crystal & space group & case & theory & remark & result & measured \\
\hline
Chevrel-phase BaMo$_6$S$_8$ & - & -1.5% (0001) biaxial strain & r2SCAN & - & strain normal to the (0001) plane 0.588 % & - \\
WMoP2Cl2 & P-6m2 & - & LDA & - & density of states within about 0.2 eV of the Fermi level 0.686 states/eV per atom & - \\
Y$_2$ZnO$_4$ & R3m, no. 160 & -1.5% (11$\bar{2}$0) biaxial strain & revPBE & doubtful & hole mass (harmonic mean over directions) 2.193 m_e & - \\
Pb8S7Se & Fmm2 & - & HSE06@PBE & - & computed smallest direct gap 1.513 eV & - \\
MoPt2-type VNi$_2$ & - & - & r2SCAN & - & lattice constant a 2.506 Å; lattice constant b 3.533 Å; lattice constant c 7.542 Å; density 8.372 g/cm³; mean distance to the nearest neighbour 2.496 Å; shortest distance from V to its first shell of neighbours 2.502 Å & a = 2.559, b = 3.549, c = 7.641 Å (diffraction, on the paper's own axes) \\
ordered Zr$_{0.5}$Ti$_{0.5}$C & P$\bar{6}$m2, no. 187 & - & PBE & - & formation energy -0.7 eV per atom & - \\
Y$_3$Rh$_2$Ni$_2$Ge$_4$ & Immm, no. 71 & - & PBE & - & lattice constant a 3.939 Å; lattice constant b 4.156 Å; lattice constant c 24.76 Å & - \\
TlCo3N & Pm-3m, no. 221 & without spin polarization & r2SCAN & - & density of states within about 0.4 eV of the Fermi level 1.227 states/eV per atom; energy relative to the ferromagnetic start 222.3 meV per Co atom & - \\
RhCo & P$\bar{6}$m2, no. 187 & - & PBEsol & - & magnetic moment 1.2 μB per atom & - \\
Heusler TbAu2In & - & - & PBE & - & density of states within about 0.2 eV of the Fermi level 1.645 states/eV per atom; mean Fermi velocity 2.435 10⁵ m/s; spin polarisation near the Fermi level -70.72 %; largest spin moment on one atom 5.695 μB & - \\
InBPAs & P3m1, no. 156 & - & PET-MAD-S 1.6 (machine-learned potential) & - & shear modulus (Hill average) 47.97 GPa; Young's modulus (Hill average) 120.6 GPa; elastic constant C11 136.4 GPa; elastic constant C12 46.95 GPa; elastic constant C13 41.34 GPa; elastic constant C33 231.0 GPa & - \\
WMoSe$_2$Te$_2$ & P3m1, no. 156 & uniaxial strain ε = -2.4% along [1$\bar{1}$00] & optB88-vdW & without LO-TO splitting & highest zone-center phonon 308 cm⁻¹ & - \\
NaInF4 & R-3m & - & PBE & doubtful; without LO-TO splitting & highest zone-center phonon 454 cm⁻¹ & - \\
Ge$_2$Sc$_2$Te$_5$ & P$\bar{3}$m1, no. 164 & - & PET-OMat-S (machine-learned potential) & - & volume 30 Å³ per atom & - \\
Al & Fm-3m & - & PBEsol & - & volume 16 Å³ per atom & volume = 16.60 Å³/atom (diffraction) \\
MgZn3Cd2O6 & Cm & -1% biaxial strain in the (100) plane & PBE & - & hole mass (harmonic mean over directions) 0.411 m_e; energy relative to the unstrained cell 1.236 meV/atom; mean in-plane stress, positive in tension -1.332 GPa & - \\
caesium magnesium bromide (CsMgBr3) & P63/mmc & - & LAK & - & volume 33 Å³ per atom & - \\
La$_2$FeAlO$_6$ & Fm$\bar{3}$m, no. 225 & - & LDA & - & density of states within about 0.2 eV of the Fermi level 0.432 states/eV per atom; spin polarisation near the Fermi level -99.97 %; largest spin moment on one atom 0.802 μB & - \\
Cu2FeSnS4 & Fmm2 & +1% uniaxial strain along [100] & PBEsol & - & longest distance from Fe to its first shell of neighbours 2.248 Å; mean transverse strain -0.338 % & - \\
Ruddlesden–Popper Sr$_2$FeO$_3$F & - & +0.5% (001) biaxial strain & PBE & - & lattice constant a 3.897 Å; lattice constant c 13.29 Å; density 4.903 g/cm³; mean distance to the nearest neighbour 2.186 Å; shortest distance from F to its first shell of neighbours 2.491 Å; longest distance from F to its first shell of neighbours 3.229 Å & unstrained Sr2FeO3F (P4/nmm): a = 3.864, c = 13.168 Å (293 K, diffraction) \\
AgIn & P4/mmm, no. 123 & initially P4/mmm & PET-OMat-S (machine-learned potential) & - & volume 21 Å³ per atom & - \\
Mg$_7$ZnSe$_6$Te$_2$ & Amm2, no. 38 & - & PBE+D3(BJ)+U & doubtful & hole mass (harmonic mean over directions) 0.686 m_e & - \\
EuPd4Si4 & I4/m & - & PBE+U & - & magnetic moment 0.8 μB per atom & - \\
TaMnB$_4$ & Pmmm, no. 47 & - & PBE & - & density of states within about 0.4 eV of the Fermi level 0.402 states/eV per atom; largest spin moment on one atom 2.188 μB & - \\
ordered Cd$_{0.5}$Zn$_{0.5}$Se & R3m, no. 160 & +4.5% (0001) biaxial strain, out-of-plane dimension fixed & Stillinger-Weber (force field) & without LO-TO splitting & highest zone-center phonon 289 cm⁻¹ & - \\
GaTe (gallium telluride) & - & sheet, +1% in-plane uniaxial strain perpendicular to the shortest lattice vector & PBEsol+D3(BJ) & - & ionization energy 5.2 eV & - \\
Pb$_2$GeSiO$_8$ & Cmm2, no. 35 & - & PBEsol & - & formation energy -1.5 eV per atom & - \\
Ba2MnAlF9 & P21 & - & PBE+U & - & lattice constant a 5.783 Å; lattice constant b 7.497 Å; lattice constant c 9.155 Å; β of the conventional cell 91.60 ° & - \\
γ-GaSe & R3m & +1.6% biaxial strain in the (0001) plane & vdW-DF & - & energy relative to the unstrained cell 3.729 meV/atom; mean in-plane stress, positive in tension 1.234 GPa & - \\
L12 Ni$_3$Ge & - & - & LDA & - & lowest optical phonon at the zone centre (negative if imaginary) 178.1 cm⁻¹ & - \\
Ta$_2$ZnSn & Pmmm, no. 47 & - & LDA & - & density of states within about 0.2 eV of the Fermi level 0.550 states/eV per atom & - \\
FeSi (iron monosilicide) & P6$_3$/mmc, no. 194 & wurtzite input cell & PBEsol & - & volume 15 Å³ per atom & - \\